Simulation summary

crystal & symmetry & system & measured & method & remark & result \\
\hline
VIrO4 & No. 65 & in the unit cell of RuIrO4 & - & AM05 & - & net magnetic moment 0.12 μB per atom \\
Y2AlGaW2O12 & P-3 & - & - & DFT-PBEsol & - & bulk modulus 103 GPa \\
Li2RaGeSe4 & I-42m & - & - & DFT-PBEsol & - & static dielectric constant 9.8 \\
Te2Se & P63mc & at 3 GPa & - & CHGNet 0.3.0+D3(BJ) (machine-learned potential) & - & volume 25.6 Å³ per atom \\
Ca4N2Se & No. 63 & - & - & PET-OMat-S (machine-learned potential) & - & bulk modulus 62 GPa \\
LaPtSn & P-6m2 & -3.6% biaxial strain in the (11-20) plane & - & DFT-PBEsol & - & lowest optical phonon at the zone centre (negative if imaginary) 85.77 cm⁻¹ \\
Sr2ScNbO6 & No. 225 & - & - & DFT-PBEsol & - & formation energy -3.20 eV per atom \\
Sc3Rh3Ge2Si & No. 189 & - & - & MACE-MPA-0 (machine-learned potential) & - & lowest optical phonon at the zone centre (negative if imaginary) 91.95 cm⁻¹ \\
Ti5WSb2 & P-4m2 & - & - & DFT-PBEsol & - & formation energy -0.35 eV per atom \\
Ba2FeTaO6 & No. 225 & - & - & DFT-HSE06 & not the ground state & volume 13.3 Å³ per atom \\
MgBiSbF12 & No. 1 & -1.5% (001) biaxial strain & - & r2SCAN+D3(BJ) & - & longest distance from F to its first shell of neighbours 2.070 Å; strain normal to the (001) plane 1.154 % \\
bcc Mo & - & -1.6% (110) biaxial strain & unstrained Mo (Im-3m): density = 10.28 g/cm³ & DFT-r2SCAN & - & density 10.39 g/cm³; mean distance to the nearest neighbour 2.685 Å; shortest distance from Mo to its first shell of neighbours 2.685 Å; longest distance from Mo to its first shell of neighbours 2.738 Å; strain normal to the (110) plane 1.330 % \\
PtAg & No. 166 & in the unit cell of PtPd & - & MACE-MPA-0 (machine-learned potential) & without LO-TO splitting & highest zone-center phonon frequency 216 cm⁻¹ \\
NbMo2Pt & No. 123 & - & - & PET-MAD-S 1.6 (machine-learned potential) & - & lowest optical phonon at the zone centre (negative if imaginary) 80.17 cm⁻¹ \\
rutile SnO2 & P42/mnm & - & band gap = 3.54 eV & ωB97X & - & calculated smallest direct gap 7.823 eV \\
ordered Hf0.5Zr0.5SSe & No. 12 & - & - & rVV10 & - & formation energy -1.49 eV per atom \\
Si3CGe2 & I-4m2 & -3.6% uniaxial strain along [110] & - & DFT-r2SCAN & without LO-TO splitting & highest zone-center phonon frequency 602 cm⁻¹ \\
Au4CuIn & No. 156 & - & - & DFT-PBEsol & doubtful & volume 16.9 Å³ per atom \\
MoAl3Cu2 & No. 123 & - & - & DFT-PBEsol & - & bulk modulus 145 GPa \\
δ-Al3Ni2 & - & - & - & GAM & without LO-TO splitting & highest zone-center phonon frequency 399 cm⁻¹ \\
In2Ga5N4As3 & No. 8 & - & - & PET-OMAD-S (machine-learned potential) & - & lowest optical phonon at the zone centre (negative if imaginary) 57.29 cm⁻¹ \\
BeAgAuGeO4 & No. 82 & - & - & vdW-DF3-opt2 & doubtful: the cell and its end members may not have kept one structure & energy of mixing from BeAg2GeO4 and BeAu2GeO4 in the I-4 structure -3.19 meV/atom \\
YRu2Sb2 & No. 139 & - & - & PET-OMat-S (machine-learned potential) & without LO-TO splitting & highest zone-center phonon frequency 253 cm⁻¹ \\
In2S3 & Pbcn & - & - & DFT-HSE06 & - & lowest optical phonon at the zone centre (negative if imaginary) 60.38 cm⁻¹ \\
BaPtCdSn2 & No. 44 & - & - & r2SCAN+SOC & doubtful: it includes the strain energy of another functional's geometry & formation energy -0.64 eV per atom \\
KHI2 & No. 194 & - & - & r2SCAN+D3(BJ) & - & hole mass (harmonic mean over directions) 0.958 m_e; highest zone-centre vibration of the computed cell 1319 cm⁻¹ \\
NO2 & P-1 & at 2 GPa & NO2 (P21/c) at ambient pressure: volume = 13.54 Å³/atom (228 K, diffraction) & sX-LDA & - & volume 10.3 Å³ per atom \\
Al6BAs7 & R3m & - & - & PET-OMat-S (machine-learned potential) & - & formation energy -0.32 eV per atom \\
VCo3Al2 & No. 123 & uniaxial [001] strain of -1.2% & - & DFT-HSE06 & - & net magnetic moment 0.46 μB per atom \\
rock-salt LiF & - & -1.6% (110) biaxial strain & unstrained LiF (Fm-3m): thermal conductivity = 10 W/(m K) (single crystal, 273 K) & DFT-r2SCAN & - & mean lattice thermal conductivity at 300 K 21.60 W/(m K); mean lattice thermal conductivity at 300 K with a single isotope of each element 21.86 W/(m K) \\
ordered In0.5Ga0.5Sb0.75As0.25 & No. 99 & - & - & PET-OMAD-S (machine-learned potential) & - & bulk modulus 45 GPa \\
RbBa2TaO5 & No. 71 & -1.6% (010) biaxial strain & - & DFT-HSE06 & - & calculated band gap 4.89 eV \\